Computed values

* CuMg2V2O8 [P21/c]: r2SCAN+U (remark: without scattering by spins) κ_ph,a (300 K, r2SCAN+U BTE) 7.50 W/(m K), b-axis κ_L at room temperature from the phonon BTE with r2SCAN+U 7.63 W/(m K), phonon thermal conductivity in the c direction at room temperature from the BTE with r2SCAN+U force constants 6.23 W/(m K), lattice thermal conductivity along the most conductive direction at room temperature (BTE, r2SCAN+U) 7.63 W/(m K), directionally averaged isotopically pure lattice thermal conductivity κ_lat at room temperature from the Boltzmann transport equation with r²SCAN+U 6.93 W/(m K)
* ZnGaSnSb3 [I-42d]: r2SCAN formation energy -0.15 eV/atom
* SrPd2Au4 [I4/mmm], (111) surface: r2SCAN surface formation energy 1.04 J m-2
* CuGeAsTe [Pca21]: r2SCAN+rVV10, quasi-harmonic to first order coefficient of linear thermal expansion parallel to c at room temperature from DFT with the r2SCAN functional 10.3 ppm/°C
* GaS2 [P-1]: strained cells' levels (r2SCAN, without spin-orbit coupling) CBM deformation potential E_def 3.9 eV
* Mg2ZnTe3 [Cc]: r2SCAN α_V/3 at room temperature (r2SCAN, full QHA) 7.0 ppm/°C, fraction of the positive contribution to thermal expansion canceled by modes with negative Grüneisen parameters at room temperature (r2SCAN) 31 %
* orthorhombic CuS [Cmcm]: r2SCAN volume 16.8 Å³/atom; vs measured: volume 16.71 Å³/atom (8 K, diffraction)
* MgBe2Te3 [Cmc21], temperature: 300: r2SCAN lattice contribution to the c-axis thermal conductivity at room temperature from Boltzmann transport theory at the r2SCAN level 18.84 W/(m K)
* Li2Nb4O11 [R-3c]: r2SCANh, of the electrons alone, at long wavelengths birefringence δ 0.068, refractive index (RI) 2.262
* Na2Se2O7 [P-1], (100) facet: r2SCAN surface formation energy 0.17 J m-2
* ZrNb2C3 [Immm]: revTPSS formation energy -0.77 eV/atom
* CaAuIn2 [Cmcm], (021) surface: r2SCAN workfunction 3.55 eV
* SeF4 [P212121]: r2SCAN+D4 theoretical energy band gap 4.99 eV
* InSnBi [I41md]: r2SCAN+rVV10 volume 37.2 Å³/atom
* YZr2N3 [Immm], (103) facet: r2SCAN surface formation energy 1.43 J m-2
* Mg2AsN3 [Cmc21]: DD-r2SCANH with spin-orbit coupling theoretical energy band gap 5.05 eV
* Sc3AlO6 [Cmc21]: DD-r2SCANH DD-r²SCANH direct–fundamental gap difference E_g,dir − E_g 0.02 eV
* BaAu2GeSe4 [I222]: r2SCAN with independent particles and HSE06's gap, where absorption reaches 1 per μm (remark: 0.97 eV above the gap) photon energy at which the absorption coefficient reaches 1 μm⁻¹ 2.45 eV
* Cs2Bi8Se13 [P21/m]: HSE06 theoretical energy band gap 1.00 eV
* Pb2P2Se6 [P21/c], temperature: 900, bands: hse06, carriers: electrons, doping: 19: strained cells' levels (r2SCAN, without spin-orbit coupling) CBM deformation potential E_def 0.5 eV
* LiZr3Te6 [P-3m1]: r2SCAN+rVV10 volume 28.4 Å³/atom
* La3P2S [Immm]: r2SCAN ρ_ph(300 K) along the best-conducting direction (r2SCAN, SOC-corrected where applicable) 19.15 μΩ cm
* Ag3Te2 [C2/m]: HSE06 volume 26.4 Å³/atom
* Ca3ZnO [Pm-3m]: r2SCAN TDDFT absorption depth at 30.4 nm 16.8 nm, TDDFT absorption depth at 58.4 nm 47.9 nm, TDDFT reflectance at 30.4 nm 1.79 %, TDDFT reflectance at 58.4 nm 0.30 %
* GeSe [Cmcm]: HSE06 theoretical E_g (direct) 1.13 eV; vs measured: GeSe (Pnma): smallest direct gap 1.15 eV (single crystal, room-temperature absorption)
* Ra2DyNbO6 [Fm-3m]: r2SCAN (remark: 4f moments left out) magnetic moment 0.00 μB/atom
* ordered Sr0.5Ca0.5Zn [Pmc21]: r2SCAN+rVV10 ρ_calc 3.76 g/cm³, formation energy with respect to competing phases 29 meV per atom, E_coh 2.08 eV/atom, N(E_F) 0.71 per eV per atom
* alpha-Pt2Si, (001) facet: r2SCAN surface formation energy 1.53 J m-2
* HfTi2C3 [Immm]: r2SCAN shear modulus μ 187 GPa, Young's modulus of elasticity 451 GPa
* LaHo3S6 [P21/m]: r2SCAN ρ_calc 5.78 g/cm³, formation energy with respect to competing phases -13 meV per atom
* CaGeO3 perovskite [Pnma]: r2SCAN formation energy -2.47 eV/atom; vs measured: CaGeO3 (P-1): formation enthalpy -1280 kJ/mol (298 K, thermochemical tables)
* In4S3 [Pnnm], temperature: 300, bands: hse06, carriers: holes, doping: 19: strained cells' stresses (r2SCAN+rVV10) longitudinal (P-wave) modulus fed into AMSET 63 GPa